First-principles data

Task: estimate the SOGGA result for Ag3GeS4 (I-42m).
Answer: density of states within about 0.2 eV of the Fermi level 0.668 states/eV per atom

Q: What does r²SCAN+rVV10 give for CuTa (Cmcm)?
A: The density of states within about 0.2 eV of the Fermi level is 0.639 states/eV per atom and the mean Fermi velocity is 4.286 10⁵ m/s.

Q: What does rVV10 give for IrRu₂V₃ (C2/m) (cell parameters taken from V₃Co₂Ir)?
A: The density of states within about 0.2 eV of the Fermi level is 1.154 states/eV per atom.

Q: What does r2SCAN meta-GGA give for Ru2Al3 (I4/mmm) (+2% uniaxial strain along [100], other dimensions held)?
A: The density of states within about 0.2 eV of the Fermi level is 0.245 states/eV per atom, the energy relative to the unstrained cell is 5.576 meV/atom and the uniaxial stress, positive in tension is 6.505 GPa.

Q: What does r2SCAN meta-GGA give for NiCuNbMg (F4̄3m) (cell parameters taken from MgNbIrNi)?
A: The density of states within about 0.2 eV of the Fermi level is 0.479 states/eV per atom, the mean Fermi velocity is 2.838 10⁵ m/s, the largest spin moment on one atom is 0.000 μB, the Drude plasma energy (mean over directions) is 2.544 eV and the resistivity times mean free path, ρλ (mean over directions) is 24.32 10⁻¹⁶ Ω m².

Q: What does r²SCAN+SOC give for LuCuGa (P63/mmc)?
A: The density of states within about 0.2 eV of the Fermi level is 0.449 states/eV per atom.

Q: What does r²SCAN+SOC give for PtV₇ (Im3̄m)?
A: The density of states within about 0.2 eV of the Fermi level is 0.931 states/eV per atom.

Task: estimate the r2SCAN meta-GGA result for Mg3Co2Ga (P4/mmm) (remark: doubtful: it relaxed to a cell whose proportions differ from the given one's by over 8%).
Answer: density of states within about 0.2 eV of the Fermi level 0.580 states/eV per atom, spin polarisation near the Fermi level -47.66 %, elastic constant C11 -27.22 GPa, elastic constant C12 109.1 GPa, elastic constant C13 35.30 GPa and elastic constant C33 80.05 GPa

Task: estimate the revTPSS result for Ti2Cu3Ga (P4/mmm) (on the lattice of Ti2Ru3Ga) (remark: doubtful).
Answer: density of states within about 0.2 eV of the Fermi level 0.645 states/eV per atom

Task: estimate the r2SCAN meta-GGA result for SnNi₆As (P4/mmm).
Answer: density of states within about 0.2 eV of the Fermi level 0.608 states/eV per atom

Q: What does optB88-vdW give for In₂Ir₃Zr₂ (R3̄m)?
A: The density of states within about 0.2 eV of the Fermi level is 0.346 states/eV per atom.

Q: What does WC give for Nb₂TiCN₂ (I4/mmm)?
A: The density of states within about 0.2 eV of the Fermi level is 0.352 states/eV per atom.

Q: What does rev-vdW-DF2 give for HgSbAs (P3m1)?
A: The density of states within about 0.2 eV of the Fermi level is 0.281 states/eV per atom, the mean Fermi velocity is 7.701 10⁵ m/s, the shear modulus (Hill average) is 13.42 GPa, the Young's modulus (Hill average) is 33.90 GPa, the elastic constant C11 is 61.99 GPa and the elastic constant C12 is 10.90 GPa.

Q: What does TPSS give for Au₂Hf (I4/mmm) (cell parameters taken from TiAu₂)?
A: The density of states within about 0.2 eV of the Fermi level is 0.441 states/eV per atom and the mean Fermi velocity is 2.941 10⁵ m/s.

Q: What does r2SCAN meta-GGA give for KIrS2 (R-3m)?
A: The density of states within about 0.2 eV of the Fermi level is 0.183 states/eV per atom and the mean Fermi velocity is 2.103 10⁵ m/s.

Q: What does HSE06 hybrid DFT give for full-Heusler AlCo₂Mn?
A: The density of states within about 0.2 eV of the Fermi level is 0.426 states/eV per atom, the spin polarisation near the Fermi level is -38.99 % and the largest spin moment on one atom is 3.956 μB.

Task: estimate the HSE06 hybrid DFT result for PtCu (P4/mmm).
Answer: density of states within about 0.2 eV of the Fermi level 0.429 states/eV per atom and mean Fermi velocity 7.431 10⁵ m/s

Task: estimate the DFT-LDA result for In₂N (P6₃mc).
Answer: density of states within about 0.2 eV of the Fermi level 0.220 states/eV per atom

Q: What does TM give for Sn₂PtCdO₆ (Cmmm) ([001] axis strained uniaxially by +0.75%)?
A: The density of states within about 0.2 eV of the Fermi level is 0.076 states/eV per atom, the energy relative to the unstrained cell is 0.386 meV/atom and the uniaxial stress, positive in tension is 1.629 GPa.

Q: What does MS-PBEl give for GaAlMn₂LaB (P4mm)?
A: The density of states within about 0.2 eV of the Fermi level is 0.545 states/eV per atom, the spin polarisation near the Fermi level is -25.79 % and the largest spin moment on one atom is 1.854 μB.

Q: What does GGA-PBEsol give for Ni₂TiP₂ (I4/mmm)?
A: The density of states within about 0.2 eV of the Fermi level is 0.377 states/eV per atom, the shear modulus (Hill average) is 45.56 GPa, the Young's modulus (Hill average) is 126.9 GPa, the elastic constant C11 is 286.6 GPa, the elastic constant C12 is 110.4 GPa and the elastic constant C13 is 167.9 GPa.

Q: What does r2SCAN meta-GGA give for Ga₂ScLa (P4/mmm) ([001] axis strained uniaxially by -1%)?
A: The density of states within about 0.2 eV of the Fermi level is 0.564 states/eV per atom, the mean Fermi velocity is 4.100 10⁵ m/s, the energy relative to the unstrained cell is 0.744 meV/atom and the uniaxial stress, positive in tension is -0.906 GPa.

Q: What does DFT-LDA give for GaV₂C MAX phase ([112̄0] axis strained uniaxially by +2.4%)?
A: The density of states within about 0.2 eV of the Fermi level is 0.550 states/eV per atom, the energy relative to the unstrained cell is 6.154 meV/atom and the uniaxial stress, positive in tension is 7.186 GPa.

Task: estimate the v2-sregTM result for TiWN (C2/m) (cell parameters taken from WMoN).
Answer: density of states within about 0.2 eV of the Fermi level 0.672 states/eV per atom

Q: What does r²SCAN-L give for Al₂GaZnCd (I4mm)?
A: The density of states within about 0.2 eV of the Fermi level is 0.238 states/eV per atom.

Q: What does LAK give for Ga₂PN (P4/mmm) ((001) plane strained biaxially by -2.4%)?
A: The density of states within about 0.2 eV of the Fermi level is 0.321 states/eV per atom, the mean Fermi velocity is 5.541 10⁵ m/s, the energy relative to the unstrained cell is 15.14 meV/atom and the mean in-plane stress, positive in tension is -7.237 GPa.

Q: What does optB88-vdW give for ordered Sn₀.₁₂₅Si₀.₃₇₅Ge₀.₅ (R3m)?
A: The density of states within about 0.2 eV of the Fermi level is 0.052 states/eV per atom.

Task: estimate the WC result for Nb4RuMo3 (P4/mmm).
Answer: density of states within about 0.2 eV of the Fermi level 0.635 states/eV per atom

Task: estimate the BEEF-vdW result for ordered YTe₀.₅Se₀.₅ (R3m) ([112̄0] axis strained uniaxially by +1.5%).
Answer: density of states within about 0.2 eV of the Fermi level 0.211 states/eV per atom, energy relative to the unstrained cell 1.324 meV/atom and uniaxial stress, positive in tension 1.080 GPa

Experimentally, unstrained Ta (Im-3m) has a plasma energy of 6.2 eV and a plasma energy of 7.2 eV (295 K, Drude fit).
Q: What does r²SCAN+SOC give for Ta (Im-3m) (-1.5% biaxial strain in the (111) plane)?
A: The density of states within about 0.2 eV of the Fermi level is 1.314 states/eV per atom, the mean Fermi velocity is 5.916 10⁵ m/s, the Drude plasma energy (mean over directions) is 8.826 eV, the Drude plasma energy (in the basal plane) is 8.821 eV, the Drude plasma energy (along c) is 8.837 eV and the resistivity times mean free path, ρλ (mean over directions) is 4.280 10⁻¹⁶ Ω m².

Task: estimate the r2SCAN meta-GGA result for Pd₃Ru₃Ge₂Si (Amm2).
Answer: density of states within about 0.2 eV of the Fermi level 0.610 states/eV per atom

Task: estimate the SCAN+rVV10 result for SnAuIrHf (I4̄m2).
Answer: density of states within about 0.2 eV of the Fermi level 0.366 states/eV per atom and mean Fermi velocity 3.216 10⁵ m/s